Simulation summary

When Fe4In5Mo6NaO32 (P1) is calculated with r2SCAN+U, the mean atomic volume is 11.6 A^3/atom.

When LaScCo2C2 (P21) is calculated with DFT-PBEsol, the mean atomic volume is 13.1 A^3/atom.

When BiFe3O6 (P6_3/mcm) is calculated with r2SCAN+U+rVV10, the mean atomic volume is 12.6 A^3/atom.

When Ta3V (Pm-3n) is calculated with DFT (r2SCAN), the mean atomic volume is 17.4 A^3/atom.

We ran DFT (r2SCAN) on LaWN2 (P4/mmm) and found that its mean atomic volume is 14.4 A^3/atom.

When Ca4O2Si (Amm2) is calculated with DFT (r2SCAN), the mean atomic volume is 19.2 A^3/atom.

We ran DFT (r2SCAN) on MoN2Sc (C2/m) and found that its mean atomic volume is 10.6 A^3/atom.

When CuPdTe3 (P-3m1) is calculated with r2SCAN+rVV10, the mean atomic volume is 25.0 A^3/atom.

When N5NbNiTi2 (Cm) is calculated with DFT (r2SCAN), the mean atomic volume is 10.8 A^3/atom.

When Ag2S (Cmcm) is calculated with r2SCAN+rVV10, the mean atomic volume is 19.4 A^3/atom. In experiments on Ag2S (P21/c), the volume is 17.97 Å³/atom (diffraction).

When BiInNbTe5 (P1) is calculated with r2SCAN+rVV10, the mean atomic volume is 33.1 A^3/atom.

We ran DFT (r2SCAN) on FFe2O5PrSr (Imm2) and found that its mean atomic volume is 12.2 A^3/atom.